compound; space group; system; functional; remark; calculated smallest direct gap [eV]; observed
wurtzite beryllium oxide; P63mc; +3% uniaxial strain along [11-20], other dimensions held; GW (G₀W₀@PBE); -; 9.972; unstrained BeO (wurtzite, P63mc): band gap = 10.59 eV
monoclinic HfTi3O8; C2/m; +0.75% uniaxial strain along [001]; r²SCAN; -; 2.351; -
rhombohedral GaScO3; R3c; -1.6% uniaxial strain along [11-20]; GGA-PBE; -; 3.589; -
trigonal Cs4BiTaF12; P-3m1; -; HSEsol; -; 4.398; -
stannite Cu2ZnSiTe4; -; -; r²SCAN; -; 0.578; band gap = 1.47 eV (tetragonal)
trigonal PbZnSSe; P3m1; -1.5% uniaxial strain along [0001]; GGA-PBEsol; -; 0.396; -
monoclinic HfSiN2O; Cc; -; HSE06@PBE; -; 5.001; -
Li2Al2Se3Te; C2; -; HSE; -; 3.519; -
YNbO4; P-4m2; at 12 GPa; GGA-PBE; -; 2.168; YNbO4 (C2/c) at ambient pressure: band gap = 4.4 eV (transmittance)
rhombohedral Si5Ge3Sn2; R3m; +2.4% uniaxial strain along [0001], other dimensions held; r²SCAN; doubtful: the gap is so narrow that the bands may be crossed or inverted; 0.034; -
Si2AsP; -; two-dimensional (2D) nanosheet, -2% biaxial strain in its plane; GLLB-SC; -; 2.977; -
cubic barium zirconate; -; at 3 GPa; PBE0@PBE; -; 5.981; BaZrO3 (cubic perovskite, Pm-3m) at ambient pressure: smallest direct gap = 4.89 eV (UV-visible transmittance)